DFT results

Formula; Space group; Case; Theory; Theoretical band gap [eV]; expt.
CsCl-type RuSi; Pm-3m; (110) surface, 4.1 Å film; DFT-LDA; 0.0; bulk RuSi (P213): band gap 0.31 eV (activated resistivity)
titanium dioxide; P6_222; (10-11) surface, 3.9 Å film; HSEsol; 4.2; bulk TiO2 (phase not stated): band gap 3.2 eV (bulk)